CdZnFe₄O₈ (Pmmn, orthorhombic) by PBE+U → net moment 0.0 μB per atom
Na2Ti2Sb2O (I4/mmm) by PBE → net moment 0.1 μB per atom
MnBr₂ (P3̄m1, trigonal), in the CoBr₂ lattice by LDA → net moment 1.7 μB per atom
CuPdNiSn (F-43m), on the lattice of CuPdNiGa by PW91 → net moment 0.0 μB per atom
Be₃MnAu₃Hg (R3, rhombohedral), (0001) biaxial strain, ε = +3% by PBE → net moment 0.0 μB per atom
FeCoP (Pnma, orthorhombic) by PBEsol → net moment 0.6 μB per atom
Rb₂AgCrF₆ (Fm3̄m, cubic) by PBE+U → net moment 0.3 μB per atom
PrNi₂Si₃ (P6/mmm, hexagonal) by PBEsol → net moment 0.4 μB per atom
Fe₇Co (Cmmm, orthorhombic) by optB88-vdW → net moment 2.2 μB per atom
MnCo₆ (Cmcm, orthorhombic) by MS2 → net moment 1.6 μB per atom
cubic SrRuO₃ (Pm3̄m, cubic) by MS2 → net moment 0.4 μB per atom [expt.: SrRuO3 (perovskite): saturation moment per atom = 0.32 μB (approximate, ground state)]
cubic spinel CuCr₂O₄ by rSCAN → net moment 0.7 μB per atom [expt.: CuCr2O4 (spinel): saturation moment per atom = 0.103 μB]
La₂TiGaO₆ (P4/mmm, tetragonal), pressurized to 20 GPa by HSE06 → net moment 0.1 μB per atom
CaRuO₃ (I4/mcm, tetragonal), in the SrRuO₃ lattice by PBEsol → net moment 0.3 μB per atom
Ru₂FeV (Fm3̄m, cubic) by PBEsol → net moment 1.0 μB per atom
cubic Laves phase ZrMn₂ by PBE → net moment 0.5 μB per atom
CaRuO₂Se (P4/mmm, tetragonal), in the CaRuO₂S lattice by PBE (remark: doubtful) → net moment 0.1 μB per atom
FeCo3S8 (R-3), +2% biaxial strain in the (0001) plane, other dimensions held by HSEsol → net moment 0.2 μB per atom
Cr2PbGeI2, sheet by PBE → net moment 1.4 μB per atom
C14 HfFe2 (P63/mmc), at 5 GPa by RPBE → net moment 1.0 μB per atom [expt.: HfFe2 (MgCu2 type, Fd-3m) at ambient pressure: saturation moment per atom = 0.973 μB]
Cu₅CrF₈ (R3̄m, rhombohedral) by PBE+U → net moment 0.2 μB per atom
VPtTe₄ (P2/m, monoclinic), (001) biaxial strain, ε = +2.4% by PBEsol → net moment 0.3 μB per atom
LaMnGa₂ (P4/mmm, tetragonal) by r²SCAN → net moment 0.9 μB per atom
Y₂FeSbO₇ (Imma, orthorhombic) by r²SCAN → net moment 0.0 μB per atom
TiF₃, two-dimensional structure, in-plane strain: +1%, biaxial by r²SCAN → net moment 0.2 μB per atom
Li₆MnO₄ (P6₃mc, hexagonal) by r²SCAN → net moment 0.5 μB per atom
Hf3VO8 (Amm2) by LDA → net moment 0.1 μB per atom
Fe3Ge (Pm-3m) by revTPSS → net moment 1.6 μB per atom [expt.: saturation moment per atom = 1.65 μB (cubic L1_2 (ε1), 0 K)]
CsCl-type ErZn by revPBE → net moment 1.2 μB per atom
SrCr₃Mn₄O₁₂ (Im3̄, cubic) by r²SCAN → net moment 1.2 μB per atom
L10 FeNi, ε = -3% along [110], all other strain components zero by LDA → net moment 1.4 μB per atom [expt.: unstrained Fe0.5Ni0.5 (alloy, Fm-3m): saturation moment per atom = 1.69 μB (experimental value quoted from Swartzendruber et al.)]
MnSe₂O₆ (P2₁/c, monoclinic), ε = +3% along [001], all other strain components zero by WC → net moment 0.3 μB per atom